DFT results

Q: What does r²SCAN+D4 give for a sheet of InGaS2 (two layers, parallel, S over Ga) (remark: doubtful)?
A: The ionization energy is 5.98 eV.

Q: What does LDA give for VSnSe4 (P-3m1)?
A: The calculated band gap E_g is 0.00 eV.

Q: What does HSE06@PBE give for a sheet of InTe (indium(II) telluride) (bilayer, one layer rotated by 180°, Te at the hollow site)?
A: The ionization energy is 5.19 eV.

Task: estimate the PBEsol result for MoWSi2C4 (P3m1) (1 + 1 superlattice).
Answer: electronic density of states near the Fermi level (within about 0.4 eV) 0.418 states/eV per atom

Q: What does vdW-DF-cx give for HfZrCl8 (P2) (1 + 1 superlattice)?
A: The formation enthalpy is -2.12 eV/atom.

Task: estimate the AM05 result for La3Pb (Pm-3m) (remark: doubtful: it includes the strain energy of another functional's geometry).
Answer: formation enthalpy -0.40 eV/atom

Task: estimate the r2SCAN result for Hf2TiSnC2O2 (Pm) (1/1 superlattice).
Answer: electronic density of states near the Fermi level (within about 0.4 eV) 0.168 states/eV per atom

Q: What does PET-OMAD-S (machine-learned potential) give for IrPd (P4/mmm) (1/1 superlattice)?
A: The formation enthalpy is 0.17 eV/atom.

Q: What does PBE give for NiWNb2Mo4 (P4/mmm) (1 + 1 superlattice)?
A: The calculated band gap E_g is 0.00 eV.

Task: estimate the HSE06 result for a sheet of GeSb2Te4 (two layers, parallel, Te over Te).
Answer: work function 4.13 eV

Task: estimate the PET-OMat-S (machine-learned potential) result for ordered GaAl0.5In0.5NAs (P3m1) (2/2 superlattice).
Answer: average volume per atom 18.3 Å3/atom

Task: estimate the PET-OMat-S (machine-learned potential) result for ordered EuS0.5Te0.5 (P4/mmm).
Answer: average volume per atom 30.7 Å3/atom

Task: estimate the PBE result for ordered In0.5Al0.5Sb0.25As0.5P0.25 (Pmm2) (2/2 superlattice).
Answer: average volume per atom 27.1 Å3/atom

Q: What does PBE+D3(BJ) give for SbSI (Pnma)?
A: The conduction-band effective mass is 0.33 mₑ.

Task: estimate the PBEsol result for ordered AlP0.5As0.5 (P-4m2).
Answer: conduction-band effective mass 0.29 mₑ

Task: estimate the PBE+D3(BJ) result for a sheet of YCl (two layers, turned 180°, Cl over Y).
Answer: bilayer binding energy 0.230 J/m2

Task: estimate the WC result for ordered Cd0.75Zn0.25S0.5Te0.25Se0.25 (Pm) (2/2 superlattice).
Answer: harmonic mean of the directional hole effective masses 0.203 mₑ

Q: What does PBE give for LiTaO3 (R-3c) (remark: doubtful)?
A: The conduction-band effective mass is 0.65 mₑ.

Task: estimate the rigid-ion Morse (force field) result for BaSrZrSnO6 (Pmmm) (1/1 superlattice).
Answer: elastic Debye temperature θ_D 534.9 K

Q: What does LDA give for GeO2 (germanium oxide) (I41/amd)?
A: The calculated band gap E_g is 2.73 eV.
Experimentally, GeO2 (rutile, P42/mnm) has a band gap of 4.68 eV (10 K, optical absorption).

Task: estimate the LDA result for WSeS (tungsten sulfide selenide) (P-6m2) (2/2 superlattice).
Answer: G_H 46.72 GPa, VRH Young's modulus 111.2 GPa and Poisson's ratio (Voigt–Reuss–Hill average) 0.191

Task: estimate the r²SCAN+rVV10 result for a sheet of CdCl2 (cadmium(II) chloride) (bilayer, 180° twist, Cl on top of Cl).
Answer: electron affinity χ 3.93 eV

Task: estimate the SevenNet-l3i5 (machine-learned potential) result for hcp cobalt metal.
Answer: average volume per atom 10.8 Å3/atom
Experimentally, it has a volume of 11.07 Å³/atom (diffraction).

Task: estimate the PBEsol result for Cs2WBr3Cl3 (R3m) (1 + 1 superlattice).
Answer: density 4.726 g/cm3, avg. NN distance r_NN 2.704 Å, lattice parameter a 7.355 Å, c lattice constant 17.90 Å, average distance between each Cl atom and its closest neighbour 2.362 Å and average distance between each Br atom and its closest neighbour 2.520 Å

Task: estimate the PBEsol result for NiPd (P-6m2) (1 + 1 superlattice).
Answer: formation enthalpy 0.10 eV/atom

Q: What does PBE give for SrCoO2 (P4/mmm)?
A: The average volume per atom is 13.3 Å3/atom.

Q: What does SevenNet-l3i5 (machine-learned potential) give for Cs2HgPbF6 (P4/mmm) (2 + 2 superlattice)?
A: The formation enthalpy is -2.31 eV/atom.

Task: estimate the MACE-MPA-0 (machine-learned potential) result for ordered Ta0.5Nb0.5W2 (Cmmm) (1/1 superlattice).
Answer: average volume per atom 16.7 Å3/atom

Task: estimate the PBE result for In4AlGaSb6 (P3m1) (2 + 2 superlattice).
Answer: density 5.175 g/cm3, avg. NN distance r_NN 2.784 Å, lattice parameter a 4.605 Å, c lattice constant 44.95 Å, Ga–neighbour distance averaged over the 4 closest atoms 2.755 Å and Al–neighbour distance averaged over the 4 closest atoms 2.756 Å

Q: What does PBE give for Zn3SSeTe (Cm)?
A: The Zn–neighbour distance averaged over the 4 closest atoms is 2.510 Å.

Task: estimate the PBEsol result for ordered Hf0.5Zr0.5Si0.5Ge0.5O4 (I-4) (1/1 superlattice).
Answer: calculated band gap E_g 4.29 eV

Q: What does revTPSS give for ZrWN2 (P-6m2) (remark: doubtful: it includes the strain energy of another functional's geometry)?
A: The formation enthalpy is -0.95 eV/atom.